rock-salt gallium mononitride by LDA => theoretical band gap 0.35 eV [lab value: GaN (P63mc): band gap 3.39 eV (300 K)]
hexagonal boron nitride, uniaxial [0001] strain of -0.8% by LDA (VWN) => theoretical band gap 3.32 eV [lab value: unstrained BN (hexagonal (hBN), P63/mmc): optical gap 5.9 eV (electron energy loss spectroscopy)]
CaBAs [C2/m], biaxially strained by -3.6% in the (001) plane by r²SCAN+D4 => theoretical band gap 0.00 eV
Ga2HgSn [Cm] by PBE => theoretical band gap 0.00 eV
Mg₂Hg₃Zn₃S₈ [P3m1], biaxially strained by -1% in the (0001) plane by PBE => theoretical band gap 0.40 eV
ZrTiCo₂Sb₂ [P4̄m2] by LDA => theoretical band gap 1.01 eV
wurtzite cadmium(II) selenide by HSE06 => theoretical band gap 1.31 eV [lab value: band gap 1.74 eV (hexagonal)]
SnReS₂Se₂ [P3m1] by revPBE => theoretical band gap 0.00 eV
AsTe [Fm3̄m], biaxially strained by +0.5% in the (111) plane by LDA => theoretical band gap 0.00 eV
WO₃ (tungstia) [Cmcm] by PBE => theoretical band gap 1.35 eV [lab value: WO3 (P21/c): band gap 2.7 eV (indirect)]
Cu₂Ga₂S₃Se [Pc] by HSEsol => theoretical band gap 1.88 eV [lab value: CuGaS1.5Se0.5 (alloy, I-42d): band gap 2.29 eV (experimental value quoted from Samanta)]
Cu₂Hg₂N [P4/mmm] by LAK => theoretical band gap 0.00 eV